Q: What does HSE06 give for CoV2O6 [C2/c]?
A: The calculated min. direct gap is 3.27 eV.

Task: estimate the HSE06 result for C14H22N8O12 [P-1].
Answer: calculated min. direct gap 4.37 eV and calculated energy gap including spin-orbit interaction 4.37 eV

Q: What does GW (G₀W₀@r2SCAN) give for hexagonal antiperovskite Ba3SbN [P63/mmc]?
A: The calculated min. direct gap is 1.50 eV, the QP renormalization factor Z_VBM is 0.73, the QP weight at the CBM is 0.78, the calculated energy gap including spin-orbit interaction is 1.41 eV and the calculated smallest direct gap including spin–orbit coupling (SOC) is 1.41 eV.

Q: What does HSE06 give for Cs8As2Te [Immm]?
A: The calculated min. direct gap is 1.23 eV, the calculated energy gap including spin-orbit interaction is 0.96 eV and the calculated smallest direct gap including spin–orbit coupling (SOC) is 1.20 eV.

Q: What does HSE06 give for monoclinic KAg(NO3)2 [P21/c, No. 14]?
A: The calculated min. direct gap is 4.24 eV and the calculated energy gap including spin-orbit interaction is 4.19 eV.

Task: estimate the r2SCAN result for orthorhombic Ca3Ti2O7 [Pbcn, No. 60].
Answer: calculated min. direct gap 3.08 eV
In the lab, Ca3Ti2O7 (Cmc21) shows a band gap of 3.94 eV (single crystal, 300 K, optical absorption).

Task: estimate the HSE06 result for apatite-type NaSr3Y(PO4)3F [P-3, No. 147].
Answer: calculated min. direct gap 7.32 eV and calculated energy gap including spin-orbit interaction 7.28 eV

Task: estimate the HSE06 result for monoclinic Tl2Ac2NpS6 [C2/m, No. 12].
Answer: calculated min. direct gap 2.31 eV

Task: estimate the HSE06 result for triclinic Bi2O3(SeO4) [P1, No. 1].
Answer: calculated min. direct gap 1.84 eV and calculated energy gap including spin-orbit interaction 1.63 eV

Task: estimate the HSE06 result for rhombohedral K3PbRh3O8 [R-3m, No. 166].
Answer: calculated min. direct gap 2.82 eV, calculated energy gap including spin-orbit interaction 2.55 eV and calculated smallest direct gap including spin–orbit coupling (SOC) 2.79 eV

Task: estimate the HSE06 result for monoclinic CsRbAu2ZrTe4 [P2, No. 3].
Answer: calculated min. direct gap 2.11 eV, calculated energy gap including spin-orbit interaction 1.82 eV and calculated smallest direct gap including spin–orbit coupling (SOC) 2.05 eV

Q: What does HSE06 give for ScVF7 [Cmcm]?
A: The calculated min. direct gap is 3.66 eV.

Q: What does HSE06 give for rhombohedral CoAl2Se4 [R-3m, No. 166]?
A: The calculated min. direct gap is 1.99 eV.

Q: What does r2SCAN+rVV10 give for triclinic C5H15B10IO2 [P-1, No. 2]?
A: The calculated min. direct gap is 4.16 eV and the calculated energy gap including spin-orbit interaction is 3.91 eV.

Q: What does HSE06 give for monoclinic KPdCmO3 [C2/m, No. 12]?
A: The calculated min. direct gap is 2.38 eV and the calculated energy gap including spin-orbit interaction is 2.18 eV.

Task: estimate the HSE06 result for RaCu2O4 [I41/a].
Answer: calculated min. direct gap 2.15 eV, calculated energy gap including spin-orbit interaction 2.08 eV and calculated smallest direct gap including spin–orbit coupling (SOC) 2.10 eV

Q: What does HSE06 give for trigonal CsSmMgCl6 [P312, No. 149] (remark: 4f levels left out)?
A: The calculated min. direct gap is 6.53 eV.

Task: estimate the r2SCAN+rVV10 result for rhombohedral KPbSCl [R3m, No. 160].
Answer: calculated min. direct gap 2.76 eV and calculated energy gap including spin-orbit interaction 2.24 eV

Task: estimate the HSE06 result for monoclinic C5H5AgN2O4 [C2/c, No. 15].
Answer: calculated min. direct gap 4.18 eV and calculated energy gap including spin-orbit interaction 3.97 eV

Task: estimate the HSE06 result for tetragonal Li2CaSiS4 [I-42m, No. 121].
Answer: calculated min. direct gap 3.71 eV and calculated energy gap including spin-orbit interaction 3.70 eV

Task: estimate the HSE06 result for moganite (SiO2).
Answer: calculated min. direct gap 7.96 eV and calculated energy gap including spin-orbit interaction 7.77 eV
In the lab, SiO2 (P42/mnm) shows an optical gap of 8.75 eV (single crystal, 290 K, optical absorption threshold). In the lab, SiO2 (amorphous, fused silica) shows a band gap of 9.0 eV (298 K).

Task: estimate the HSE06 result for alpha-quartz-type FePO4.
Answer: calculated min. direct gap 4.19 eV

Q: What does r2SCAN+rVV10 give for monoclinic CsInSe2 [C2/c, No. 15]?
A: The calculated min. direct gap is 2.21 eV.

Q: What does HSE06 give for CuNbF6 [R-3]?
A: The calculated min. direct gap is 1.96 eV and the calculated energy gap including spin-orbit interaction is 1.92 eV.